Formula; Space group; System; observed; Functional; Remark; Result
Eu2Fe12As4P3; P-6; -; -; PBE+U; -; net spin moment 0.13 Bohr magnetons per atom
NbHf₃O₈; #10; -; -; MACE-MPA-0 (machine-learned potential); -; volume per atom 12.7 Å³/atom
aluminum nitride (AlN); #225; -; bulk modulus = 304 GPa (shock compression equation of state); r2SCAN; -; bulk modulus K 278 GPa
AlFe₂Mo; #139; -; -; PBE; -; computed VBM–CBM gap 0.00 eV
V₂AlO₄; #227; started as Fd-3m; -; LDA; -; net spin moment 0.00 Bohr magnetons per atom
AlCo₈W₃; #160; -; -; r2SCAN; doubtful: it includes the strain energy of another functional's geometry; formation energy per atom 0.05 eV per atom
Al₅NiCo₄; #83; -; -; PW91; -; net spin moment 0.10 Bohr magnetons per atom
FeSrGe₂O₆; #15; -; -; PBE+U; -; "length of lattice vector a 10.43 Å; unit-cell parameter b 9.481 Å; c-axis lattice parameter 5.582 Å; conventional-cell β 104.9 degrees"
Mo₂W₂S₅Se₃; #8; +4.5% shear strain between [001] and [010]; -; GFN1-xTB (tight binding); -; electron effective mass 0.88 mₑ
Sc2InN3; P-3m1; -; -; PBE; without LO-TO splitting; highest-frequency Γ mode without LO–TO splitting 601 cm-1
Zn₃Ni₁₀Si₃; #38; -0.75% biaxial strain in the (010) plane; -; PBEsol; -; "length of lattice vector a 7.309 Å; unit-cell parameter b 6.433 Å; c-axis lattice parameter 7.407 Å; D_calc 8.270 g cm⁻³; average distance from each atom to its closest neighbor 2.347 Å; d_min(Ni–first shell) 2.279 Å"
IrOsSe₄; #10; -; -; rVV10; -; volume per atom 21.2 Å³/atom